First-principles data

orthorhombic PZT 50/50 (Pmm2) by rVV10+U => lowest optical phonon at the zone centre (negative if imaginary) 47.65 cm⁻¹
mercuric iodide, two-dimensional crystal by GGA-PBE => ionization energy 6.24 eV
tetragonal Hf₂SnSiO₈ (I4̄m2), ε_[110] = +2.4%, uniaxial by GGA-PBE => electron effective mass 0.54 electron masses
trigonal chromium(III) telluride (P3̄1c), (0001) in-plane biaxial strain of +3%, no out-of-plane cell relaxation by GGA-PBEsol (remark: doubtful: the average over energy may be far from the value at the Fermi level itself, and can even change the other way) => density of states within about 0.4 eV of the Fermi level 0.378 states/eV per atom
cubic Ba₂TiRuO₆ (Fm3̄m) by optB86b-vdW => volume 12.9 Å³ per atom
klockmannite CuSe (P63/mmc), +1% biaxial strain in the (0001) plane by PET-MAD-S 1.6 (machine-learned potential) => volume 20.2 Å³ per atom; vs measured: unstrained CuSe (P63/mmc): volume = 19.31 Å³/atom (diffraction)
rhombohedral BaAl₂TiO₆ (R32) by SevenNet-l3i5 (machine-learned potential) (remark: without LO-TO splitting) => highest zone-center phonon 780 cm⁻¹
cubic MgHF (F4̄3m) by GGA-PBEsol => computed smallest direct gap 4.122 eV
L12 AuAg₃ by WC => density of states within about 0.2 eV of the Fermi level 0.261 states/eV per atom
tetragonal In₃La (P4/mmm), at the lattice parameters of Li₃La by r²SCAN => bulk modulus 47 GPa
Ge3Si (Cm) by GFN1-xTB (tight binding) => volume 23.7 Å³ per atom
SiC (P-6m2) by PET-OMat-S (machine-learned potential) => energy relative to the Pmma structure 879.5 meV/atom
Nd3Tl (Pm-3m) by SevenNet-l3i5 (machine-learned potential) => volume 31.3 Å³ per atom; vs measured: volume = 29.81 Å³/atom (diffraction)
trigonal NbMoS₃Se (P3m1) by r2SCAN+D3(BJ) => density of states within about 0.4 eV of the Fermi level 0.348 states/eV per atom
monoclinic Mg₅ZnSe₆ (C2/m) by GGA-PBEsol (remark: doubtful) => hole mass (harmonic mean over directions) 0.562 m_e
tetragonal Ba₂S₃ (I4₁md), ε_[001] = +4.5%, uniaxial by vdW-DF-cx => hole mass (harmonic mean over directions) 1.415 m_e, energy relative to the unstrained cell 9.722 meV/atom, uniaxial stress, positive in tension 2.387 GPa